{"compound": "Hg₄MnIn₂Te₈", "space_group": "I-4m2", "method": "r2SCAN+rVV10", "bulk modulus [GPa]": 35}
{"compound": "Sc₂IrGa₈", "space_group": "P4/mmm", "method": "r2SCAN", "calculated band gap [eV]": 0.0}
{"compound": "Hg₂GeSe₄", "space_group": "I-4", "method": "HSE06+D3", "calculated band gap [eV]": 1.3, "experiment": "band gap 1.17 eV (low-temperature tetragonal)"}
{"compound": "PbTiO₃", "space_group": "Pbam", "method": "HSE06", "volume [Å³/atom]": 12, "experiment": "PbTiO3 (P4mm): volume 12.66 Å³/atom (90 K, diffraction)"}
{"compound": "PrRhI", "space_group": "P-3m1", "method": "r2SCAN+rVV10", "volume [Å³/atom]": 31}
{"compound": "SrNiF₆", "space_group": "R-3m", "method": "a search for hops corrected in HSE06 (with a learned potential, which alone relaxed some or all structures)", "remark": "here with no correction for the supercell's size", "migration barrier for F by vacancies in all three directions, by HSE06 [eV]": 0.80}
{"compound": "Y4NiMn3O12", "space_group": "P-1", "method": "r2SCAN+U", "magnetic moment [μB/atom]": 0.7}
{"compound": "Ca₃PdAs₂", "space_group": "Pnma", "method": "r2SCAN+rVV10", "density [g/cm³]": 4.39, "energy above competing phases [meV/atom]": -7, "cohesive energy [eV/atom]": 4.09}
{"compound": "ScNiB₂(111) slab", "space_group": "Pnma", "system": "non-spin-polarized", "method": "r2SCAN", "work function [eV]": 3.8}
{"compound": "Mg₁₆CuC₂₄", "space_group": "C2", "system": "non-spin-polarized", "method": "r2SCAN", "density [g/cm³]": 2.72, "cohesive energy [eV/atom]": 5.01, "states at Fermi level [per eV per atom]": 0.148}
{"compound": "HoIr", "space_group": "Pm-3m", "method": "r2SCAN, from the Fermi surface", "mean plasma frequency [eV]": 3.85}
{"compound": "Nd₂ScSi₂", "space_group": "P4/mbm", "method": "r2SCAN", "shear modulus [GPa]": 56, "Young's modulus [GPa]": 136}
{"compound": "Fe₃AlSi₂", "space_group": "P6/mmm", "method": "r2SCAN", "mean energy of a set of vacancies [eV]": 2.32}
{"compound": "LaNi4B", "space_group": "P6/mmm", "system": "(10-13) surface, no spin", "method": "r2SCAN+rVV10", "surface energy [J/m2]": 2.1}
{"compound": "Ba₂Mg₃Si₄", "space_group": "C2/m", "method": "r2SCAN", "remark": "the magnetic order is undecided", "largest atomic moment [μB]": 0.05, "magnetisation [T]": 0.03, "size of the spin polarisation at Fermi level [%]": 32}
{"compound": "SrAg₂Si₂(112) slab", "space_group": "I4/mmm", "method": "the study of adsorption in HSE06+D4 (starting from r2SCAN's structures)", "adsorption energy of H by HSE06+D4 [eV]": -0.53, "adsorption energy of CO by HSE06+D4 [eV]": -0.75, "adsorption energy of H less that of CO by HSE06+D4 [eV]": 0.23}